Calculations on ZrHfCN in P4/mmm with DFT (r2SCAN) yield an electronic density of states near the Fermi level (within about 0.2 eV) of 0.218 states/eV per atom, a Fermi velocity averaged over the Fermi surface of 9.085 10⁵ m/s, a G_H of 198.9 GPa, a Young's modulus (Voigt–Reuss–Hill average) of 475.9 GPa, a single-crystal elastic constant C11 of 521.8 GPa and a single-crystal elastic constant C12 of 151.3 GPa.
With PET-OMat-S (machine-learned potential), we obtain for HfNb4C5 (hafnium niobium carbide) in R-3m a single-crystal elastic constant C44 of 188.0 GPa.
With SevenNet-l3i5 (machine-learned potential), we obtain for Mg3ZnO4 in Pm-3m a heat of formation of -2.35 eV per atom.
With MS2, we obtain for TaWCo6 in P-6m2 (-1% uniaxial strain along [0001]) an electronic density of states near the Fermi level (within about 0.2 eV) of 0.824 states/eV per atom.
Calculations on cesium copper tribromide in C2221 (-1.5% biaxial strain in (010), no Poisson relaxation) with DFT (PBEsol) yield a calculated band gap of 0.16 eV. Experimentally, unstrained CsCuBr3 (orthorhombic, face-sharing octahedral dimers, C2221) has a band gap of 1.8 eV (powder, 300 K, diffuse reflectance UV-Vis).
With MEAM (force field), we obtain for iron in I4/mmm (-2.4% (110) biaxial strain) a volume of 11.7 Å3/atom. Experimentally, unstrained Fe (Im-3m) has a volume of 11.70 Å³/atom (8 K, diffraction).
Calculations on TiVO4 in I-4m2 with DFT (PBE) yield a volume of 11.3 Å3/atom.
With hybrid DFT (HSE06), we obtain for ordered Zr0.5Ti0.5O2 in Cmmm (-1.6% (100) biaxial strain) a calculated direct band gap of 3.861 eV. In experiments on unstrained Zr0.5Ti0.5O2 (alloy, Pbcn), the band gap is 3.65 eV (diffuse reflectance at room temperature).